{"compound": "Mo3CP2", "space_group": "R32, #155", "system": "(10-10) slab, 6.2 Å film", "method": "DFT-r2SCAN", "remark": "doubtful: it includes the strain energy of another functional's geometry", "surface energy [J/m2]": 2.33}
{"compound": "MoWS2Se2", "space_group": "P-6m2, #187", "method": "DFT (LDA)", "calculated widest gap near the Fermi level [eV]": 0.757, "calculated gap between filled and empty levels [eV]": 0.757, "experimental value": "MoWS2Se2 (alloy, P63/mmc): optical gap = 1.74 eV (nanostructure, UV-Vis absorbance)"}
{"compound": "InPd2CaSr", "space_group": "Cc, #9", "method": "SCAN", "density of states within about 0.4 eV of the Fermi level [states/eV per atom]": 0.411}
{"compound": "Co2BaAs2", "space_group": "I4/mmm, #139", "method": "PW91", "density of states within about 0.2 eV of the Fermi level [states/eV per atom]": 0.909, "spin polarisation near the Fermi level [%]": 22.71, "largest spin moment on one atom [μB]": 0.228}
{"compound": "Cd2MgO3", "space_group": "P-3m1, #164", "system": "(10-10) slab, 5.6 Å film", "method": "DFT-PBE", "mean distance to the nearest neighbour [Å]": 2.077, "distance between the film's outermost nuclei [Å]": 4.915, "shortest distance between two atoms [Å]": 1.979}
{"compound": "Nb2TaHf3N6", "space_group": "P3m1, #156", "method": "DFT (LDA)", "lattice constant a [Å]": 3.015, "lattice constant c [Å]": 16.28}
{"compound": "MgZnF4", "space_group": "Cmmm", "system": "under -2% of biaxial strain in the (001) plane ({001} on the underlying tetragonal axes)", "method": "HSE06@PBE", "calculated widest gap near the Fermi level [eV]": 7.256, "calculated gap between filled and empty levels [eV]": 7.256}
{"compound": "A15 PbNb3", "system": "neutral hydrogen interstitial defect, 32-atom cell, Pb-rich", "method": "PET-OMat-S (machine-learned potential)", "formation energy [eV]": -0.12}